First-principles data

hexagonal Mg₄As₂Se (space group P6̄m2, No. 187) | PET-OMat-S (machine-learned potential) (remark: without LO-TO splitting) | maximum zone-center phonon frequency (no LO-TO splitting): 421 cm-1
1T-NbSe₂ (space group P3̄m1, No. 164), -1.5% biaxial strain in the (0001) plane | r2SCAN+rVV10 (remark: without LO-TO splitting) | maximum zone-center phonon frequency (no LO-TO splitting): 317 cm-1
monoclinic CrNbC (space group P2/m, No. 10) | PET-OMat-S (machine-learned potential) (remark: without LO-TO splitting) | maximum zone-center phonon frequency (no LO-TO splitting): 719 cm-1
GaTe, 2D slab | PET-MAD-S 1.6+D3(BJ) (machine-learned potential) (remark: without LO-TO splitting) | maximum zone-center phonon frequency (no LO-TO splitting): 293 cm-1
InGa5AlSb7 (space group R3m) | PET-MAD-S 1.6 (machine-learned potential) (remark: without LO-TO splitting) | maximum zone-center phonon frequency (no LO-TO splitting): 317 cm-1
rock-salt CaS (space group Fm3̄m, No. 225) | PET-OMat-S (machine-learned potential) (remark: without LO-TO splitting) | maximum zone-center phonon frequency (no LO-TO splitting): 217 cm-1 [measured: highest zone-centre phonon 229 cm⁻¹ (single crystal, infrared reflection)]
tetragonal FeIr₂Ni (space group P4/mmm, No. 123) | PET-OMat-S (machine-learned potential) (remark: not the ground state; without LO-TO splitting) | maximum zone-center phonon frequency (no LO-TO splitting): 240 cm-1
AlGaCO (space group R3m) | RPBE (remark: without LO-TO splitting) | maximum zone-center phonon frequency (no LO-TO splitting): 677 cm-1